DFT results

TiWSe2Te2 (space group P3m1) | r2SCAN+rVV10 | density of states N(E) averaged over approximately EF ± 0.2 eV 0.265 states/eV per atom
PtHfSe4 (space group P2/m), biaxially strained by -3.6% in the (100) plane | PBE+D3(BJ) | E(ε) − E(0) 21.18 meV per atom | mean in-plane stress σ∥ (positive = tensile) -4.166 GPa
CuC5N3H4S (space group P21), biaxially strained by -0.5% in the (001) plane | PBE+D3(BJ) (remark: doubtful) | CBM effective mass 6.48 m₀
ordered Cs0.5K0.5Br (space group R-3m), under 2 GPa pressure | PBE | cell volume per atom 38.6 Å3/atom
GaNi2Sb (space group Pmn21), (001) biaxial strain, ε∥ = +3.6%, ε⊥ = 0 | PET-MAD-S 1.6 (machine-learned potential) | E(ε) − E(0) 30.66 meV per atom | mean in-plane stress σ∥ (positive = tensile) 8.324 GPa
Ti5Hf2N7 (space group C2/m), ordered, space group C2/m, 52% unlike pairs | PET-OMat-S (machine-learned potential) | bulk modulus B0 255 GPa
Ag2GeS3 (space group Cc) | PBEsol (remark: doubtful: the gap is so narrow that the bands may be inverted) | CBM effective mass 0.08 m₀
CrWTaC (space group P3m1) | LDA | ρ 14.19 g cm⁻³ | mean nearest-neighbour (NN) spacing 2.251 Å | unit cell dimension a 2.972 Å | unit-cell edge length c 26.24 Å
vanadium(II) selenide (space group Cmcm), under 8 GPa pressure | PBEsol | cell volume per atom 15.5 Å3/atom; vs expt.: VSe (P63/mmc) at ambient pressure: volume 16.59 Å³/atom (diffraction)
SnSi2O6 (space group C222) | optB88-vdW (remark: doubtful) | reciprocal of the direction-averaged inverse hole effective mass 1.794 m₀
SnHf3O8 (space group P-4m2) | PBEsol | ρ 9.801 g cm⁻³ | mean nearest-neighbour (NN) spacing 2.047 Å | unit cell dimension a 3.561 Å | unit-cell edge length c 10.45 Å | Sn-site bond length averaged over the 4 nearest neighbours 2.056 Å
PbAuOF (space group P4/nmm) | SevenNet-l3i5 (machine-learned potential) | formation energy from the elements -0.84 eV per atom
TiWAl4 (space group F222) | PBE | density of states N(E) averaged over approximately EF ± 0.2 eV 0.875 states/eV per atom | spin polarization near the Fermi level 3.67 % | largest atomic spin magnetic moment 0.497 μB
Hf3CN2 (space group C2/m) | SevenNet-0 (machine-learned potential) | energy relative to the C2/m ordering with 50% unlike pairs 9.963 meV per atom
Sb2SeTe2, 2D form, biaxial in-plane strain ε = -0.5% | SevenNet-l3i5 (machine-learned potential) | E(ε) − E(0) 0.266 meV per atom | avg. in-plane σ2D (tension > 0) -0.281 N/m
AlGa3NAs3 (space group Cm) | r2SCAN (remark: doubtful) | density of states N(E) averaged over approximately EF ± 0.2 eV 0.027 states/eV per atom
ordered Ge0.75Si0.25 (space group P3m1), biaxially strained by -0.75% in the (0001) plane | PBEsol | calculated lowest direct band-gap energy E_dir 0.233 eV
NaKH2Te2 (space group Pm) | PBE | CBM effective mass 0.31 m₀
ordered Hf0.5Ti0.5O2 (space group Pnc2), biaxially strained by +2.4% in the (001) plane | RPBE | cell volume per atom 12.1 Å3/atom
ScCu2InO4 (space group P-3m1) | PBE (remark: without LO-TO splitting) | top zone-centre optical mode 699 1/cm
Hg3Zn3S5Se (space group P3m1), +2% biaxial strain in the (0001) plane | PBEsol | cell volume per atom 23.3 Å3/atom
SnPbPF (space group Amm2) | PBEsol | formation energy from the elements -0.61 eV per atom
BaPbFeBiO6 (space group F-43m) | PBEsol | cell volume per atom 13.8 Å3/atom
ZrHfO4 (space group P-3m1), on the lattice of ZrTiO4 | PBE+D3(BJ) | mean nearest-neighbour (NN) spacing 2.076 Å | Hf-site bond length averaged over the 6 nearest neighbours 2.078 Å
NbWS4 (space group P-6m2), (0001) biaxial strain, ε∥ = +1%, ε⊥ = 0 | PBE+D3(BJ) | density of states N(E) averaged over approximately EF ± 0.2 eV 0.433 states/eV per atom | E(ε) − E(0) 2.718 meV per atom | mean in-plane stress σ∥ (positive = tensile) 2.644 GPa
Nb5HfN6 (space group C2/m), uniaxially strained by -3.6% along [100] | LDA | calculated E_gap 0.00 eV
SnZnS2 (space group Pm) | PBEsol | calculated lowest direct band-gap energy E_dir 1.310 eV
La8O8STe3 (space group P4/mmm) | PBEsol | cell volume per atom 21.0 Å3/atom
TiS (space group P63/mmc), +1.6% uniaxial strain along [0001] | PBEsol | mean lateral strain ε_lat -0.518 %
Co3Ti3GeSi2 (space group P-62m), uniaxially strained by +2% along [1-100] | PBE | unit cell dimension a 6.132 Å | unit-cell edge length c 3.742 Å | ρ 6.193 g cm⁻³ | mean nearest-neighbour (NN) spacing 2.421 Å | minimum distance from Ge to its nearest neighbors 2.407 Å | longest center-to-vertex distance in the Ge coordination polyhedron 2.683 Å
copper indium ditelluride (space group P3m1) | PET-MAD-S 1.6 (machine-learned potential) (remark: without LO-TO splitting) | top zone-centre optical mode 195 1/cm
Sn3S4Se2, 2D form | HSE06@PBE | calculated E_gap 1.69 eV